CdEuGeSe4 [Ama2]
functional: BEEF-vdW
remark: in its own antiferromagnetic order
magnetization M: 0.00 μ_B/atom

Na2B8O13 [P21/c]
functional: HSE06+D3
E_form: -2.52 eV per atom
measured: formation enthalpy = -5902.8 kJ/mol (298 K)

ReB4 [P63/mmc]
functional: revTPSS
single-crystal elastic constant C33: 1050 GPa
single-crystal elastic constant C44: 187 GPa
single-crystal elastic constant C66: 226 GPa

Sn3HgCs2S8 [P212121]
functional: rev-vdW-DF2
E_form: -0.65 eV per atom

Tl2Cu2SnS4 [Ibam]
functional: PBE+D3
remark: D3 may have made this false
unit-cell edge length a: 5.320 Å
unit cell dimension b: 11.609 Å
lattice constant c: 13.784 Å
measured: a = 5.379, b = 11.268, c = 13.413 Å (175 K, diffraction, on the paper's own axes)

MnI2 [P-3m1]
functional: DFT (PBE)
volume per atom: 38.6 Å3/atom

C15 Rh2La [Fd-3m]
functional: vdW-DF3-opt2
magnetization M: 0.00 μ_B/atom

WTe2 [Pmn21]
functional: r2SCAN+D3
remark: the same as without the splitting, since it is a metal in r²SCAN+D3
maximum Gamma-point phonon wavenumber with the LO-TO correction: 240 cm^-1

wurtzite ZnO [P63mc]
functional: rev-vdW-DF2
E_form: -1.55 eV per atom
measured: formation enthalpy = -348.3 kJ/mol (zincite, 298 K)

2-MnP4
functional: BEEF-vdW
spin moment per Mn atom: 0.00 μB

SrFe12O19 [P63/mmc]
functional: rVV10
unit-cell edge length a: 5.717 Å
lattice constant c: 22.460 Å
measured: a = 5.86, c = 23 Å (magnetoplumbite)

bcc Fe [Im-3m]
functional: LAK
magnetization M: 2.76 μ_B/atom
measured: saturation moment per atom = 2.22 μB (magnetization)

gray tin (Sn)
functional: HSEsol
ν_TO(Γ): 199 cm^-1
Γ-point LO phonon wavenumber: 199 cm^-1
measured: zone-centre TO phonon = 200 cm⁻¹ (diamond, k = 0), zone-centre LO phonon = 200 cm⁻¹ (298 K, semiconducting form)

SeO2 [P42/mbc]
functional: r2SCAN+D3
calculated minimum direct energy gap: 4.32 eV

trirutile CoSb2O6
functional: DFT-LDA
volume per atom: 11.0 Å3/atom
measured: volume = 11.14 Å³/atom (diffraction)

chalcopyrite GaAgTe2
functional: HSE06 hybrid DFT
unit-cell edge length a: 6.380 Å
lattice constant c: 12.142 Å
measured: a = 6.283, c = 11.94 Å (chalcopyrite)

cubic Laves phase V2Hf
functional: rev-vdW-DF2
v_L: 4.00 km s⁻¹
transverse sound velocity: 0.557 km s⁻¹
θ_Debye: 75.0 K
measured: Debye temperature = 187 K (Laves phase, calorimetric)

rock-salt RbCl [Fm-3m]
functional: HSEsol
calculated E_g: 6.23 eV
measured: band gap = 8.29 eV

cubic BaSnO3 [Pm-3m]
functional: DFT-LDA
E_form: -2.56 eV per atom

ZnWO4 [P2/c]
functional: r2SCAN+D4
E_form: -2.17 eV per atom
measured: formation enthalpy = -1231 kJ/mol (298 K, Kubaschewski's thermochemical tables)

Rh2O3 [R-3c], on the r2SCAN structure
functional: HSE06 hybrid DFT
calculated E_g: 2.53 eV
measured: optical gap = 1.22 eV (Rh2O3-I, corundum, indirect, weak transition near 830 nm, reflectance)

SnGeS3 [P21/c]
functional: HSEsol
E_form: -0.43 eV per atom

cubic SnNb3
functional: rev-vdW-DF2
unit-cell edge length a: 5.288 Å
measured: a = 5.289 Å (beta-W type, polycrystal, X-ray diffraction)

Aurivillius-phase Nb2Bi2SrO9 [Cmc21], r2SCAN-optimized structure
functional: G0W0 from HSE06
calculated minimum direct energy gap: 4.25 eV
measured: band gap = 3.43 eV (orthorhombic)

HgF [I4/mmm]
functional: DFT (PBEsol)
unit-cell edge length a: 3.681 Å
lattice constant c: 10.884 Å
measured: a = 3.673, c = 10.884 Å

α-CoI2 [P-3m1], at the r2SCAN+U+rVV10 geometry
functional: PBE0
calculated minimum direct energy gap: 3.44 eV

Rb2CO3 [P21/c]
functional: DFT (PBE)
unit-cell edge length a: 5.970 Å
unit cell dimension b: 10.159 Å
lattice constant c: 7.710 Å
unit-cell angle β: 95.33 deg

CoP [Pnma]
functional: PBE+U
magnetization M: 0.17 μ_B/atom

rutile-type RuO2
functional: LAK
volume per atom: 10.9 Å3/atom
measured: volume = 10.46 Å³/atom (diffraction)

cubic Mg2Si
functional: DFT (PBE)
v_L: 7.63 km s⁻¹
transverse sound velocity: 4.80 km s⁻¹
θ_Debye: 566 K
measured: Debye temperature = 578 K (from elastic constants, from measured elastic constants)

TbRbSe2 [R-3m]
functional: optB88-vdW
unit-cell edge length a: 4.230 Å
lattice constant c: 23.759 Å
measured: a = 4.22, c = 23.631 Å (153 K, X-ray diffraction)

vacancy-ordered double perovskite SnCs2I6
functional: MS2
unit-cell edge length a: 11.862 Å
measured: a = 11.653 Å (powder, diffraction)